Sr2Ag2IrO6 [C2/m] / r²SCAN with spin–orbit coupling / MAE/V: 8.81 MJ/m³ / E_MAE: 11 meV per magnetic atom
Y8CoIr2 [C2/m, No. 12], 193Ir Mössbauer parameters / r2SCAN / QS(Ir): -2.05 mm/s / EFG Vzz (Ir): -12.9 ×10²¹ V/m² / asymmetry parameter of the electric field gradient at Ir: 0.41
ZnIn2Te2Se2 [C2] / r²SCAN+rVV10 and r²SCAN / hole polaron effective mass: 0.33 m_e
Ba2CaBi2 [Cmc21, No. 36] / HSE06 with spin–orbit coupling / conductivity-to-relaxation-time ratio (undoped, a direction, 600 K): 0.00066 ×10¹⁸ per Ω m s / conductivity-to-relaxation-time ratio (undoped, a direction, 900 K): 0.027 ×10¹⁸ per Ω m s / intrinsic b-axis conductivity per unit relaxation time (σb/τ) at T = 600 K: 0.00018 ×10¹⁸ per Ω m s / intrinsic b-axis conductivity per unit relaxation time (σb/τ) at T = 900 K: 0.0075 ×10¹⁸ per Ω m s / intrinsic σ/τ along c at 600 K: 0.00031 ×10¹⁸ per Ω m s / intrinsic σ/τ along c at 900 K: 0.012 ×10¹⁸ per Ω m s
Ni2ZrSnO6 [R3, No. 146] / r²SCAN+U / rms displacement of Ni along c at 298 K: 0.068 Å / root mean square atomic displacement (Ni, ⊥ c, 298 K): 0.065 Å / rms displacement of Zr along c at 298 K: 0.059 Å / root mean square atomic displacement (Zr, ⊥ c, 298 K): 0.060 Å / rms displacement of Sn along c at 298 K: 0.057 Å / root mean square atomic displacement (Sn, ⊥ c, 298 K): 0.055 Å
FeTaO4 [Pnc2, No. 30] / r2SCAN / TMF: 370 K / maximum magnon velocity v_max: 18 km s⁻¹
LiBa2ReN4 [P21/m, No. 11], barium antisite on the lithium site, under the most favorable growth conditions for the defect / r²SCAN with HSE06 band edges (remark: further charges may be stable) / formation energy at the VBM for charge state +1: -1.07 eV / formation energy at the VBM for charge state 0: 1.70 eV
Sr2PtSn6 [P-3m1, No. 164] / r2SCAN / EFG Vzz (Pt): -10.3 ×10²¹ V/m² / asymmetry parameter of the electric field gradient at Pt: 0.00
LaCuOSe [P4/nmm], on the r2SCAN structure / G0W0 from r²SCAN / calculated minimum direct band gap: 2.82 eV [measured: band gap 2.8 eV (powder, diffuse reflectance absorption edge)]
monoclinic HfO2 [P21/c, No. 14], pair made of an oxygen interstitial and a hydrogen interstitial / r2SCAN / binding energy Eb (H_i^{•} + O_i^{••} ⇌ (H_i–O_i)^{•••}, isolated defects minus complex): -0.25 eV
LiHg3 [P63/mmc] / r2SCAN / width of the energy range where the principal components of Re ε differ in sign: 0.00 eV
Pd(SO4)2 [C2/m, No. 12], at 300 kelvin / r²SCAN+rVV10 / frequency below which phonons contribute 50% of κL: 80 cm-1 / frequency below which phonons contribute 90% of κL: 299 cm-1
SiTe2 [I-42d, No. 122] / r²SCAN+rVV10 / rms displacement of Si along c at 298 K: 0.111 Å / root mean square atomic displacement (Si, ⊥ c, 298 K): 0.115 Å / rms displacement of Te along c at 298 K: 0.137 Å / root mean square atomic displacement (Te, ⊥ c, 298 K): 0.122 Å
γ-Ge3N4, germanium interstitial, in equilibrium with the host's decomposition products / r²SCAN with HSE06 band edges (remark: further charges may be stable) / defect formation energy E^f for a mid-gap Fermi level: 6.52 eV
Y3IrAu2Zn3 [P-62m, No. 189], 197Au Mössbauer parameters / r2SCAN / QS(Au): 0.88 mm/s / EFG Vzz (Au): 8.26 ×10²¹ V/m² / asymmetry parameter of the electric field gradient at Au: 0.00
ScPtGe [Pnma] / r2SCAN / EFG Vzz (Pt): 14.8 ×10²¹ V/m² / asymmetry parameter of the electric field gradient at Pt: 0.06
Cs3Ge2H4 [C2/c] / r²SCAN+rVV10 / formation energy: -0.19 eV atom⁻¹
MnHfO4 [P2/c, No. 13] / r²SCAN with spin–orbit coupling / μ_orb of Mn (spins ∥ b): -0.019 μB / orbital contribution to the Mn magnetic moment with spins oriented along [0.09 0 1]: -0.018 μB
HfP2S6 [R3] / r²SCAN+rVV10 / root-mean-square displacement of Hf along one axis at 298 K: 0.099 Å / root-mean-square displacement of P along one axis at 298 K: 0.096 Å / root-mean-square displacement of S along one axis at 298 K: 0.114 Å
Ag2AuZn2 [C2/m, No. 12], 197Au Mössbauer parameters / r2SCAN / QS(Au): 0.36 mm/s / EFG Vzz (Au): 3.28 ×10²¹ V/m² / asymmetry parameter of the electric field gradient at Au: 0.53
Ca2RhIrSb2 [Ibam, No. 72], 193Ir Mössbauer parameters / r2SCAN / QS(Ir): -1.69 mm/s / EFG Vzz (Ir): -10.7 ×10²¹ V/m² / asymmetry parameter of the electric field gradient at Ir: 0.36
Hg4TeSeS2 [I-42m, No. 121] / r²SCAN+rVV10 / EFG Vzz (Hg): 2.32 ×10²¹ V/m² / asymmetry parameter of the electric field gradient at Hg: 0.94 / absolute value of eQV_zz/h at the mercury nucleus: 21.7 MHz / highest-frequency Hg NQR line: 12.4 MHz
Au(AsF6)2 [P-1, No. 2], 197Au Mössbauer parameters / r²SCAN+rVV10 / QS(Au): -2.99 mm/s / EFG Vzz (Au): -28.1 ×10²¹ V/m² / asymmetry parameter of the electric field gradient at Au: 0.16
Cd2OSe [I-42d, No. 122], cerium incorporated on the cadmium sublattice, under the most favorable growth conditions for the defect / r²SCAN with HSE06 band edges (remark: further charges may be stable) / formation energy at the VBM for charge state +2: -0.07 eV / formation energy at the VBM for charge state +1: 0.36 eV